First-principles data

HSEsol run on orthorhombic BeZnAs2 (space group Pca21, No. 29) finished: volume = 17.0 Å^3/atom
DFT-r2SCAN run on hexagonal Ba3Mg2Cd3 (space group P63/mcm, No. 193) finished: volume = 34.9 Å^3/atom
DFT-r2SCAN run on rhombohedral Ba5Bi6O18 (space group R-3, No. 148) finished: volume = 16.1 Å^3/atom
DFT-r2SCAN run on α-SrAl2O4 finished: volume = 13.7 Å^3/atom; vs measured: volume = 13.71 Å³/atom (diffraction)
DFT-r2SCAN run on hexagonal Sr10O(AsO4)6 (space group P-6, No. 174) finished: volume = 15.9 Å^3/atom
DFT-r2SCAN run on tetragonal Hf2Ni2GaSb (space group I-42d, No. 122) finished: volume = 17.7 Å^3/atom
DFT-r2SCAN run on orthorhombic PdPtSe2 (space group Pmmm, No. 47) finished: volume = 21.8 Å^3/atom
DFT-r2SCAN run on V2Zn (space group Fmmm) finished: volume = 13.4 Å^3/atom